First-principles data

We ran MVS on Ga4BAs3Sb2 (#8) and found that its calculated minimum vertical band gap is 1.219 eV.
When SnAuAs (#5) is calculated with N12-SX, the calculated minimum vertical band gap is 1.042 eV.
When CuSrSeF (#129) is calculated with hybrid DFT (HSE06), the calculated minimum vertical band gap is 2.431 eV. When CuSrSeF (P4/nmm) is measured, the optical gap is 2.8 eV (at an unstated temperature, by optical transmission, on a film).
When Pb4SSe2Te (#121) is calculated with hybrid DFT (HSE06), the calculated minimum vertical band gap is 1.090 eV.
When InSbSSe2 (P3m1) (-1% uniaxial strain along [11-20]) is calculated with M05-2X, the calculated minimum vertical band gap is 2.899 eV and the median photon energy of the optical transitions is 5.909 eV.
When Ba2ZnWO6 (Fm-3m) is calculated with hybrid DFT (HSE06), the calculated minimum vertical band gap is 4.394 eV.
When AuLaO2 (#58) (+0.5% (010) biaxial strain) is calculated with MN12-SX, the calculated minimum vertical band gap is 3.487 eV.
We ran hybrid DFT (HSE06) on ordered Sr3As1.5P0.5 (#8) and found that its calculated minimum vertical band gap is 1.505 eV.
We ran GLLB-SC on Cu2SiSe3 (#9) (+1.5% (100) biaxial strain) and found that its calculated minimum vertical band gap is 1.191 eV.
When LiNaK4B2P4 (#8) is calculated with GW (G0W0 from HSE06), the calculated minimum vertical band gap is 3.436 eV and the median photon energy of the optical transitions is 6.310 eV.
When C36H30Te6 (#2) is calculated with rVV10, the calculated minimum vertical band gap is 0.919 eV.
When HgI (mercury(I) iodide) (#139) (at p = 1 GPa) is calculated with DD-RSH-CAM, the calculated minimum vertical band gap is 2.575 eV.
When Bi2Sr3Se4Te2 (#166) (lattice parameters set to Sr3Bi2S4Te2 values) is calculated with HSE06+D3(BJ), the calculated minimum vertical band gap is 1.062 eV, the GH is 35.03 GPa, the VRH Young's modulus is 89.58 GPa, the single-crystal elastic constant C11 is 112.6 GPa, the single-crystal elastic constant C12 is 33.80 GPa and the single-crystal elastic constant C13 is 54.46 GPa.
We ran DFT (PBEsol) on NaHCl2 (Pnnm) (+3% uniaxial strain along [010]) and found that its calculated minimum vertical band gap is 5.483 eV.
We ran GW (G0W0 from r2SCAN) on wurtzite ZnSe (P63mc) (started as wurtzite) and found that its calculated minimum vertical band gap is 2.631 eV. As measured, it has a band gap of 2.83 eV (wurtzite, 300 K, direct).
We ran DFT (r2SCAN) on C3H6N8 (#2) and found that its calculated minimum vertical band gap is 4.344 eV.
We ran GW (G0W0 from r2SCAN) on ScAgSe2 (C2/m) and found that its calculated minimum vertical band gap is 2.369 eV.
We ran r2SCANh on SnMgPAs (#24) and found that its calculated minimum vertical band gap is 1.845 eV.
We ran HSEsol on GeTiO3 (#99) (at p = 12 GPa) and found that its calculated minimum vertical band gap is 3.534 eV and its mh* (harmonic average over directions) is 0.512 m0.
We ran MS2 on LaYO3 (lanthanum yttriate) (#187) (-0.8% (0001) biaxial strain) and found that its calculated minimum vertical band gap is 2.381 eV.
We ran r2SCAN+D3(BJ) on C18H12Cl4 (P-1) and found that its calculated minimum vertical band gap is 1.490 eV.
We ran GW (G0W0 from HSE06) on C6H10O3 (#145) (at p = 4 GPa) and found that its calculated minimum vertical band gap is 8.294 eV.
When α-Bi2SeO5 (+1.8% shear deformation between [001] and [100]) is calculated with rVV10, the calculated minimum vertical band gap is 2.725 eV.
We ran hybrid DFT (HSE06) on ordered Sr0.8Ba0.2S (#87) and found that its calculated minimum vertical band gap is 3.526 eV.
We ran DFT (r2SCAN) on Sn3Zn3Se4Te2 (P3m1) (on the lattice of Hg3Zn3Se4Te2) (remark: doubtful: the gap is so narrow that the bands may be crossed or inverted) and found that its calculated minimum vertical band gap is 0.289 eV.
When MgAl2O4 (Cmcm) is calculated with hybrid DFT (HSE06), the calculated minimum vertical band gap is 7.035 eV.
We ran hybrid DFT (HSE06) on Sr3Sb2P (P-62m) (+2.4% shear strain between [1-100] and [11-20]) and found that its calculated minimum vertical band gap is 1.389 eV, its elastic strain energy is 1.204 meV atom⁻¹ and its stress in shear is 0.468 GPa.
We ran r2SCAN0 on chalcopyrite silver aluminum diselenide and found that its calculated minimum vertical band gap is 3.284 eV and its median photon energy of the optical transitions is 7.590 eV. In experiments on it, the band gap is 2.7 eV (powder, diffuse reflectance).
When AgS2TaO7 (#63) (+0.8% (100) biaxial strain) is calculated with rev-vdW-DF2, the calculated minimum vertical band gap is 2.321 eV.
When Sc3LuC3 (#9) is calculated with hybrid DFT (HSE06), the calculated minimum vertical band gap is 1.032 eV and the mh* (harmonic average over directions) is 0.200 m0.
We ran DD-RSH-CAM on zinc-blende cadmium(II) selenide (#216) ([111] axis strained uniaxially by +1.5%) and found that its calculated minimum vertical band gap is 1.516 eV. In experiments on unstrained CdSe (zincblende, F-43m), the band gap is 1.7 eV (300 K).
When 2H-copper(I) aluminate is calculated with hybrid DFT (HSE06), the calculated minimum vertical band gap is 3.988 eV and the median photon energy of the optical transitions is 7.823 eV.